DFT results

compound, symmetry, system, measured, functional, remark, maximum zone-center phonon frequency (no LO-TO splitting) [cm⁻¹]
alpha-calcium difluoride, -, under +3.38% shear between [110] and [001], "unstrained CaF2 (fluorite, Fm-3m): highest zone-centre phonon 320 cm⁻¹ (Raman spectroscopy)", LDA, without LO-TO splitting, 342
monoclinic In₂GaAlP₄, #6, "[010] axis strained by -3%, remaining dimensions unchanged", -, PET-OMAD-S (machine-learned potential), without LO-TO splitting, 424
cubic As₃BN₄, #215, -, -, SevenNet-0 (machine-learned potential), without LO-TO splitting, 861
La2MgCd, P4/mmm, -, -, PET-OMat-S (machine-learned potential), without LO-TO splitting, 192
cubic manganese aluminum (MnAl), #221, under biaxial strain of +1% in the (111) plane, -, SevenNet-l3i5 (machine-learned potential), without LO-TO splitting, 306
rhombohedral Cd₆ZnS₂Se₅, #160, -, -, PET-OMAD-S (machine-learned potential), without LO-TO splitting, 282
tetragonal CsKS, #131, -, -, HSE06, without LO-TO splitting, 178
YNi4Si, Cmmm, -, -, HISS, without LO-TO splitting, 392
trigonal CsRb₂I₃, #164, -, -, HSE06, without LO-TO splitting, 85
wolframite-type nickel(II) molybdate, -, under biaxial strain of +2% in the (010) plane, "unstrained NiMoO4 (P2/c): highest zone-centre phonon 852 cm⁻¹ (polycrystal, 295 K, Raman spectroscopy)", r2SCAN, not the ground state; without LO-TO splitting, 823
monoclinic Ag₂MgSiS₃Se, #8, -, -, HSE06, without LO-TO splitting, 507
orthorhombic ZnZrTa, #67, -, -, PET-OMAD-S (machine-learned potential), without LO-TO splitting, 207
tetragonal SnPbTi₂O₆, #99, -, -, PBEsol, without LO-TO splitting, 877
trigonal MgCd₂SeTe₂, #156, -, -, PET-OMAD-S (machine-learned potential), without LO-TO splitting, 245
L12 ZrRh₃, #221, "under biaxial strain of +3.6% in the (111) plane, other dimensions fixed", -, PET-MAD-S 1.6 (machine-learned potential), without LO-TO splitting, 178
Ga2Te3, R-3m, -, -, rVV10, without LO-TO splitting, 154
Ni3Sn4, C2/m, at 10 GPa, -, r2SCAN, without LO-TO splitting, 279
monoclinic V₄Rh, #12, -, -, BEEF-vdW, without LO-TO splitting, 291
monoclinic Sr₂HfPtO₆, #12, under biaxial strain of -1.5% in the (001) plane, -, r2SCAN, without LO-TO splitting, 829
monoclinic Sc₄SbTe₄, #12, "[001] axis strained by -3%, remaining dimensions unchanged", -, r2SCAN, without LO-TO splitting, 235
tetragonal Cd₄ZnSe₅, #119, -, -, HSE06, without LO-TO splitting, 212
tetragonal Rb₂NaLiS₂, #115, -, -, SevenNet-l3i5 (machine-learned potential), without LO-TO splitting, 282
tetragonal Lu₃FeSb, #123, constrained to the La₃FeSb lattice, -, PBEsol, without LO-TO splitting, 158
AlGa3TiO8, Cm, at 5 GPa, -, PBEsol, without LO-TO splitting, 818
tetragonal NbPt₂, #139, -, -, HSEsol, without LO-TO splitting, 181
tetragonal Cu₂NiIn, #123, -, -, HSE06, without LO-TO splitting, 218
monoclinic Ga₂S₂Se, #9, under biaxial strain of -2% in the (001) plane, -, HSE06, without LO-TO splitting, 406
triclinic CsTaOBrCl₃, #1, -, -, SevenNet-l3i5+D3(BJ) (machine-learned potential), without LO-TO splitting, 546
L12 MnZn₃, -, -, -, LDA, not the ground state; doubtful; without LO-TO splitting, 265
orthorhombic La₂LuNi₂, #65, -, -, r2SCAN, without LO-TO splitting, 154
CsTlBr2, R-3m, -, -, r2SCAN, without LO-TO splitting, 89
tetragonal BeAg₂GeS₄, #121, -, -, PBEsol, without LO-TO splitting, 559